First-principles data

When MnNbZn4 in F-43m (on the lattice of TiNbZn4) is calculated with r2SCAN, the magnetic moment per atom is 0.12 Bohr magnetons per atom. When AlCrRh4Ga2 in P4/mmm (at 9 GPa) is calculated with PBEsol+DMFT, the largest long-lived d-shell local moment in the paramagnetic state is 3.372 Bohr magnetons and the largest instantaneous d-electron local moment is 3.616 Bohr magnetons. When Pt2Zn4GaSi in P-6m2, no. 187 is calculated with HSE06, the calculated bandgap is 0.00 eV. We ran SevenNet-l3i5 (machine-learned potential) on Nd2CuO4 in I4/mmm and found that its atomic volume is 13.9 Å³/atom. Experiment gives it a volume of 13.53 Å³/atom (diffraction). When ZnLuAlSe4 in I-4, no. 82 is calculated with LDA, the calculated bandgap is 2.15 eV. When C5H7Br2N5 in Pnma, no. 62 is calculated with sX-LDA, the calculated minimum direct band gap is 3.353 eV. When Co2Ag3Ir3 in Amm2 is calculated with PBEsol, the calculated bandgap is 0.00 eV. When Rh3Co13 in Cmm2, no. 35 is calculated with PBEsol, the ΔEf is 0.03 eV atom⁻¹. We ran optB88-vdW on BaFePdP2 in F222, no. 22 and found that its magnetic moment per atom is 0.00 Bohr magnetons per atom. When Rb2LiNF6 in Fm-3m, no. 225 is calculated with PBEsol, the ΔEf is -1.62 eV atom⁻¹. When Ni3Ag2Al in C2/m is calculated with r2SCAN, the density is 8.868 g/cm3, the nearest-neighbor distance averaged over all atoms is 2.532 Å, the lattice constant a is 7.164 Å, the lattice parameter b is 4.230 Å, the lattice constant c is 5.178 Å and the conventional-cell β is 91.87 °. When OsSbP in Pmn2_1, no. 31 is calculated with SevenNet-l3i5 (machine-learned potential), the bulk modulus is 155 GPa.